First-principles data

[HSE06 hybrid DFT] Ni6TeSe7 (space group Cm), on the lattice of Pd6TeSe7: calculated band gap = 0.00 eV
[rVV10] triclinic C10H6O2 (space group #2), under an applied pressure of 0.5 GPa: direction-averaged hole mass mh (harmonic mean) = 1.502 m₀
[rev-vdW-DF2] trigonal ordered HfSnS2.5Se1.5 (space group #156): calculated band gap = 0.53 eV
[HSE06+D3] monoclinic C2H6Hg2O6S2 (space group #15), under an applied pressure of 6 GPa: calculated band gap = 4.22 eV
[r2SCAN meta-GGA] monoclinic Ir2Ga5 (space group #15), [010] axis strained uniaxially by -2%: volume per atom = 16.0 Å³ per atom
[HSE06 hybrid DFT] rhombohedral ordered Hg0.6Zn0.4S (space group #160), +2% equibiaxial strain in (11-20), other strain components zero: mean NN distance = 2.478 Å, shortest S nearest-neighbour distance = 2.369 Å, distance from S to its farthest first-shell neighbor = 2.579 Å
[GGA-PBEsol] tetragonal YAg2Ga2 (space group #139), fixed YAg2Al2 cell: density of electronic states g(E) within roughly 0.2 eV on either side of the Fermi level = 0.480 states/eV per atom
[HSE06 hybrid DFT] WMoIrRh (space group Pmmm): density of electronic states g(E) within roughly 0.2 eV on either side of the Fermi level = 0.334 states/eV per atom, average vF = 9.080 10⁵ m/s
[HSE06 hybrid DFT] hexagonal HfCo3B2 (space group #191): volume per atom = 9.9 Å³ per atom [observed: volume = 10.27 Å³/atom (diffraction)]
[PET-OMat-S (machine-learned potential)] monoclinic Ga5AlP4As2 (space group #8): K0 = 71 GPa
[HSE06 hybrid DFT] monoclinic Sc2In2P3F3 (space group #5), [010] axis strained uniaxially by +3%: volume per atom = 20.6 Å³ per atom
[TM] orthorhombic BaIr2Tl5 (space group #71): density of electronic states g(E) within roughly 0.2 eV on either side of the Fermi level = 0.497 states/eV per atom
[GGA-PBEsol] cubic NaPbCoH6 (space group #216) (remark: doubtful): direction-averaged hole mass mh (harmonic mean) = 1.552 m₀
[PBEsol+SOC] HfZrIr2Co2Pb2 (space group P-4m2): density of electronic states g(E) within roughly 0.2 eV on either side of the Fermi level = 0.635 states/eV per atom, largest atomic spin magnetic moment = 0.883 μB, magnitude of the largest atomic orbital magnetic moment = 0.044 μB
[r2SCAN meta-GGA] Ru3Mo2C2N3 (space group R3m), at 16 GPa: volume per atom = 9.7 Å³ per atom
[r2SCAN meta-GGA] cubic VMnFeGa (space group #216) (remark: doubtful): lowest zone-center optical phonon frequency (negative if imaginary) = 162.7 cm⁻¹